[r2SCAN+rVV10] 2 ML of pseudomorphic Rh on Cu(111) (remark: the slab's magnetism may be an artefact; the added element's arrangement is assumed): electron work function = 5.29 eV
[RPBE//rev-vdW-DF2] HfSi [Pnma], (110) surface, outer planes as cut: Si/Si/Hf/Hf at depths of 0.0/0.3/0.7/1.2 Å, axes: 6.9 × 3.8 × 5.2 Å (remark: not checked against measurements): electron work function = 4.71 eV
[RPBE] Ta(110) with a 1 ML pseudomorphic Nb cap (remark: the added element's arrangement is assumed): electron work function = 4.38 eV
[RPBE] fcc Co(100): electron work function = 4.36 eV
[r2SCAN+rVV10] (100) face of aluminum: electron work function = 4.42 eV
[rev-vdW-DF2] tetragonal Pt2Si (211) surface [I4/mmm, #139], outer planes as cut: Pt/Si/Pt/Pt at depths of 0.0/0.4/0.8/1.7 Å, axes: 4.0 × 4.0 × 6.0 Å (remark: not checked against measurements): electron work function = 5.10 eV [lab value: Pt2Si (I4/mmm): work function = 5.6 eV (approximate mid-value of reported values)]
[RPBE//rev-vdW-DF2] cubic PdAl (210) surface [P213, #198], outer planes as cut: AlPd/Pd/Al/Al at depths of 0.0/0.2/0.3/0.4 Å (remark: not checked against measurements): electron work function = 4.54 eV
[GGA-PBEsol] CoSi2 (223) surface, unreconstructed fluorite lattice, miscut from (111), terraces capped by a whole Si-Co-Si triple layer, second most favourable edge in PBEsol with chemical potentials halfway between their limits, 5-coordinate Si as the most undercoordinated atom, bulk stoichiometry preserved (remark: not checked against measurements): electron work function = 4.95 eV
[r2SCAN+rVV10] W(110) with 1/4 ML of substitutional Zn in the topmost layer (remark: the added element's arrangement is assumed): electron work function = 4.83 eV
[GGA-PBEsol] Mo(110) with 1/4 ML of substitutional Mg in the topmost layer (remark: the added element's arrangement is assumed): electron work function = 4.39 eV
[RPBE//rev-vdW-DF2] tetragonal MoSi2 (102) surface [I4/mmm, #139], outer planes as cut: Si/Si/Mo/Si at depths of 0.0/0.4/0.8/1.2 Å, axes: 3.2 × 3.2 × 7.9 Å (remark: not checked against measurements): electron work function = 4.91 eV [lab value: MoSi2 (I4/mmm): work function = 4.5 eV (approximate mid-value of reported values)]
[optB88-vdW//rev-vdW-DF2] orthorhombic RhSi (011) surface [Pnma, #62], outer planes as cut: Si2/Si2/Rh2/Rh2 at depths of 0.0/1.1/1.8/2.1 Å, axes: 5.6 × 3.1 × 6.4 Å (remark: not checked against measurements): electron work function = 4.61 eV
[optB88-vdW//rev-vdW-DF2] hexagonal Pd2Si (10-10) surface [P-62m, #189], outer planes as cut: Pd/Si/Pd/Pd at depths of 0.0/0.4/0.7/1.9 Å (remark: not checked against measurements): electron work function = 4.88 eV [lab value: Pd2Si (P-62m): work function = 5.1 eV]
[r2SCAN+rVV10 on rescaled PBEsol geometries] hexagonal Ru (30-31) surface [P63/mmc, #194], vicinal, unreconstructed, terrace plane: (10-10), terrace termination: short d_12, edge termination: lowest PBEsol energy, min. CN: 8 (Ru) (remark: not checked against measurements): electron work function = 4.90 eV [lab value: Ru (hcp, P63/mmc): work function = 4.8 eV (polycrystal)]
[LDA on rescaled PBEsol geometries] cubic NiAl [Pm-3m, #221], (3 -1 1) facet, unreconstructed, vicinal to Al-ended (100), second lowest-energy edge termination in PBEsol at midway chemical potentials, whose least coordinated atom is Al with 6 neighbours, stoichiometric (remark: not checked against measurements): electron work function = 4.07 eV
[rev-vdW-DF2] orthorhombic Rh2Si (101) surface [Pnma, #62], outer planes as cut: Rh/Si/Rh/Rh at depths of 0.0/0.4/0.6/0.8 Å, axes: 5.5 × 3.9 × 7.4 Å (remark: not checked against measurements): electron work function = 5.00 eV
[RPBE//rev-vdW-DF2] NiSi [Pnma], (001) surface, outer planes as cut: Ni/Si/Si/Ni at depths of 0.0/0.6/1.5/2.1 Å, axes: 5.2 × 3.4 × 5.6 Å (remark: not checked against measurements): electron work function = 4.23 eV [lab value: NiSi (Pnma): work function = 4.82 eV]
[RPBE//rev-vdW-DF2] tetragonal Mo5Si3 (100) surface [I4/mcm, #140], outer planes as cut: Mo2/Mo2/Si2/Mo2 at depths of 0.0/0.5/1.0/1.9 Å, axes: 9.7 × 9.7 × 4.9 Å (remark: not checked against measurements): electron work function = 3.95 eV
[RPBE//rev-vdW-DF2] orthorhombic IrSi (111) surface [Pnma, #62], outer planes as cut: Ir/Ir/Si/Ir at depths of 0.0/0.2/1.1/1.3 Å, axes: 5.6 × 3.3 × 6.3 Å (remark: not checked against measurements): electron work function = 4.74 eV [lab value: IrSi (Pnma): work function = 5.08 eV (photoemission in UHV)]
[rev-vdW-DF2] cubic PtAl2 (221) surface [Fm-3m, #225], outer planes as cut: Al2/Pt/Al2/Pt at depths of 0.0/0.5/1.0/1.5 Å (remark: not checked against measurements; the surface reconstructs far from this termination): electron work function = 4.29 eV
[r2SCAN+rVV10] Ir(111) with W in a quarter of its top layer (remark: the program warned about an electronic state; the added element's arrangement is assumed): electron work function = 5.56 eV
[optB88-vdW//rev-vdW-DF2] NbAl3 [I4/mmm], (101) surface, outer planes as cut: Al/Al/Nb/Al at depths of 0.0/0.9/1.8/2.6 Å, axes: 3.8 × 3.8 × 8.6 Å (remark: not checked against measurements): electron work function = 4.01 eV
[RPBE on rescaled PBEsol geometries] cubic TiN (113) surface [Fm-3m, #225], miscut from nitrogen-terminated (111), not reconstructed, energetically preferred edge in PBEsol at the middle of the chemical potential range, most undercoordinated atom N with 3 neighbors, 0.33 N atoms per period short of the bulk-plus-terrace count (remark: not checked against measurements): electron work function = 4.34 eV [lab value: TiN (Fm-3m): work function = 4.7 eV]
[optB88-vdW//rev-vdW-DF2] TiSi [Pnma], (001) surface, outer planes as cut: Ti/Si/Si/Ti at depths of 0.0/0.1/1.1/1.2 Å, axes: 6.5 × 3.6 × 5.0 Å (remark: not checked against measurements): electron work function = 4.21 eV
[optB88-vdW//rev-vdW-DF2] CuAl [C2/m], (201) surface, outer planes as cut: Al/Al/AlCu/Cu3 at depths of 0.0/0.7/0.8/1.5 Å, axes: 12.1 × 4.1 × 6.9 Å (remark: not checked against measurements): electron work function = 4.62 eV
[r2SCAN+rVV10//rev-vdW-DF2] trigonal Ni2Al3 (02-21) surface [P-3m1, #164], outer planes as cut: Al2/Al/Ni/Ni at depths of 0.0/0.1/0.8/0.9 Å, axes: 4.0 × 4.0 × 4.9 Å (remark: not checked against measurements): electron work function = 4.45 eV
[r2SCAN+rVV10] rhodium (111) face carrying 25% of a monolayer of Cl (remark: the slab's magnetism may be an artefact; the added element's arrangement is assumed): electron work function = 5.15 eV
[r2SCAN+rVV10] bare cubic TaN(100), distorted (remark: the thin slab distorts; the surface is metastable, as it has a lower form): electron work function = 3.35 eV
[RPBE//rev-vdW-DF2] hexagonal TaSi2 (11-21) surface [P6422, #181], outer planes as cut: Si/TaSi/TaSi2/TaSi at depths of 0.0/0.1/0.4/0.8 Å (remark: not checked against measurements): electron work function = 4.25 eV [lab value: TaSi2 (P6222): work function = 4.71 eV (298 K)]
[r2SCAN+rVV10//rev-vdW-DF2] NiSi2 [Fm-3m], (210) surface, outer planes as cut: Ni/Si2/Ni/Si2 at depths of 0.0/0.6/1.2/1.8 Å (remark: not checked against measurements): electron work function = 4.56 eV [lab value: NiSi2 (Fm-3m): work function = 5.03 eV]
[rev-vdW-DF2] orthorhombic Ni2Si (101) surface [Pnma, #62], outer planes as cut: Si/Ni/Ni/Ni at depths of 0.0/0.3/0.6/0.7 Å, axes: 5.0 × 3.7 × 7.0 Å (remark: not checked against measurements): electron work function = 5.11 eV [lab value: Ni2Si (Pnma): work function = 4.94 eV]
[RPBE//rev-vdW-DF2] orthorhombic TiSi2 (011) surface [Fddd, #70], outer planes as cut: Ti2/Si2/Si2/Ti2 at depths of 0.0/1.0/2.0/3.0 Å, axes: 4.8 × 8.3 × 8.5 Å (remark: not checked against measurements): electron work function = 2.74 eV [lab value: TiSi2 (Fddd): work function = 3.95 eV]